DFT results

ZrHfSi2 (zirconium hafnium silicide) (space group Pmc21) by MACE-MPA-0 (machine-learned potential) => volume per atom 17.3 Å^3/atom
Cr2AlGaO6 (space group R3) by PBEsol (remark: not the ground state) => volume per atom 9.4 Å^3/atom
ZrTiO4 (space group P21) by PBE => volume per atom 11.0 Å^3/atom
CdCl2-type NiCl2 (space group R-3m), -1% biaxial strain in the (0001) plane by PET-OMat-S+D3(BJ) (machine-learned potential) => volume per atom 19.1 Å^3/atom; vs experiment: unstrained NiCl2 (R-3m): volume = 20.31 Å³/atom (diffraction)
CsCl-type PdMn by SevenNet-0 (machine-learned potential) => volume per atom 15.3 Å^3/atom; vs experiment: volume = 15.63 Å³/atom (diffraction)
RuCo2NiSi8 (ruthenium cobalt nickel silicide) (space group Cm) by r²SCAN => volume per atom 13.2 Å^3/atom
Mn2P (space group P-62m) by PBEsol => volume per atom 11.1 Å^3/atom; vs experiment: volume = 12.26 Å³/atom (diffraction)
NaCl-type YS by PBE => volume per atom 21.1 Å^3/atom; vs experiment: volume = 20.65 Å³/atom (diffraction)
Fe-Ni compound FeNi2 (space group Cmmm), -0.75% biaxial strain in the (100) plane by EAM (force field) => volume per atom 10.3 Å^3/atom
Zn3S2Se (space group I-4m2), -0.5% biaxial strain in the (001) plane by Stillinger-Weber (force field) => volume per atom 20.8 Å^3/atom
Ca3MgO4 (calcium magnesium oxide) (space group P4/mmm) by SevenNet-0 (machine-learned potential) => volume per atom 13.2 Å^3/atom
λ-NdBO3, at 3 GPa by PBEsol => volume per atom 11.1 Å^3/atom; vs experiment: NdBO3 (Pnma) at ambient pressure: volume = 11.73 Å³/atom (diffraction)
InGaP2 (indium gallium phosphide) (space group P3m1) by GFN1-xTB (tight binding) => volume per atom 24.1 Å^3/atom
SnSi3C2Ge2 (space group Cm), +2% uniaxial strain along [100] by PBE => volume per atom 17.3 Å^3/atom
antiperovskite Ca3PbO by LDA => volume per atom 21.3 Å^3/atom; vs experiment: volume = 22.77 Å³/atom (diffraction)
SnGe6Pb (space group P3m1), +0.75% biaxial strain in the (0001) plane by LDA => volume per atom 25.8 Å^3/atom
CaCd2As2 (calcium cadmium arsenide) (space group P-3m1), -0.5% biaxial strain in the (0001) plane by SevenNet-0 (machine-learned potential) => volume per atom 24.9 Å^3/atom; vs experiment: unstrained CaCd2As2 (P-3m1): volume = 23.99 Å³/atom (diffraction)
cubic perovskite PbHfO3 by r²SCAN => volume per atom 14.0 Å^3/atom; vs experiment: PbHfO3 (Pbam): volume = 14.10 Å³/atom (100 K, diffraction)
fluorite-type Al2Cu, -1% biaxial strain in the (001) plane by LDA => volume per atom 15.2 Å^3/atom; vs experiment: unstrained Al2Cu (I4/mcm): volume = 14.96 Å³/atom (diffraction)
Ag2MgHgAs2S6 (space group P1) by PBEsol => volume per atom 20.9 Å^3/atom
WSe3 (tungsten selenide) (space group P6/mmm) by PBE => volume per atom 32.8 Å^3/atom
TiSiO4 (space group C2) by SevenNet-0 (machine-learned potential) => volume per atom 20.9 Å^3/atom
cubic BAs, -0.8% biaxial strain in the (001) plane by GFN1-xTB (tight binding) => volume per atom 12.9 Å^3/atom; vs experiment: unstrained BAs (F-43m): volume = 13.63 Å³/atom (diffraction)
Al4TeSeS2 (space group Pm) by LDA => volume per atom 25.0 Å^3/atom
GeSi4C5 (space group R3m) by PBE => volume per atom 10.8 Å^3/atom
Sn2FeNbO6 (tin iron niobium oxide) (space group P4/mmm) by SevenNet-0 (machine-learned potential) (remark: not the ground state) => volume per atom 13.1 Å^3/atom
Ga3Al5As8 (gallium aluminum arsenide) (space group P3m1), P3m1 order with 25% unlike pairs by MACE-MPA-0+D3(BJ) (machine-learned potential) => volume per atom 22.9 Å^3/atom
W3MoS8 (tungsten molybdenum sulfide) (space group P-6m2) by PBE+D3(BJ) => volume per atom 17.4 Å^3/atom
tetragonal SrTiO3 (space group I4/mcm), -0.75% biaxial strain in the (001) plane by rigid-ion Morse (force field) (remark: doubtful) => volume per atom 12.0 Å^3/atom; vs experiment: unstrained SrTiO3 (I4/mcm): volume = 11.84 Å³/atom (diffraction)
GeSi2O6 (space group C2), +1.2% biaxial strain in the (010) plane by PET-OMAD-S (machine-learned potential) => volume per atom 13.4 Å^3/atom
HfTiO4 (hafnium titanium oxide) (space group I-4m2), -3% biaxial strain in the (100) plane by PBE => volume per atom 12.5 Å^3/atom
AlBAs2 (space group P-4m2) by PET-OMAD-S (machine-learned potential) => volume per atom 18.0 Å^3/atom